With PET-MAD-S 1.6 (machine-learned potential), we obtain for hcp rhenium [#194] (pressurized to 10 GPa) a V/N of 14.2 Å^3/atom. In experiments on Re (P63/mmc) at ambient pressure, the volume is 14.71 Å³/atom (diffraction).
Calculations on tetragonal NbO6Zr2 [#139] (+1.2% equibiaxial strain in (110)) with PBE yield a density of states within about 0.2 eV of the Fermi energy of 0.565 states/eV per atom, a strain energy per atom of 4.971 meV/atom and an average of the two in-plane principal stresses (tension taken as positive) of 6.364 GPa.
With PBE0, we obtain for trigonal CdHgSTe [#156] (-0.5% equibiaxial strain in (0001)) (remark: doubtful: the run may have ended in a false, metastable or unconverged electronic or spin state) a calculated bandgap of 0.68 eV.
Calculations on a nanosheet of MoSeTe (+1.5% equibiaxial in-plane strain) with PBEsol (remark: doubtful) yield a density of states within about 0.2 eV of the Fermi energy of 0.218 states/eV per atom.
Calculations on cubic CaNbO3 [#221] (pressurized to 20 GPa) with r2SCAN yield a density of states within about 0.2 eV of the Fermi energy of 0.211 states/eV per atom.
Calculations on rhombohedral ordered Ge0.375Si0.625 [#160] with SevenNet-0 (machine-learned potential) yield a V/N of 21.5 Å^3/atom.
With PBEsol, we obtain for CsKF2 [P4/mmm] (remark: doubtful) a mh* (harmonic average over directions) of 1.494 m_0.
With LDA, we obtain for B2 cesium chloride (+1% equibiaxial strain in (001)) a V/N of 31.5 Å^3/atom. Experiment gives unstrained CsCl (Pm-3m) a volume of 34.84 Å³/atom (diffraction).